1. rhombohedral Hg3ZnSTe3 (R3m): HISS calculated minimum direct band gap 0.832 eV, mh* (harmonic average over directions) 0.391 m_0
2. tetragonal Cs2ZnTiTe4 (I-42m): evGW0@PBEsol calculated minimum direct band gap 3.164 eV
3. rhombohedral CsOsF6 (R-3), +1.5% uniaxial strain parallel to [1-100]: DFT-PBEsol minimum optical phonon frequency ω_min at the Γ point (imaginary modes negative) 39.41 cm-1
4. tetragonal ZnAl2Se4 (I-42m), +1% (110) biaxial strain: DFT-PBEsol calculated band-gap energy 1.90 eV [experiment: ZnAl2Se4 (I-4): band gap = 3.52 eV (at 13 K, by optical spectroscopy, on a single crystal)]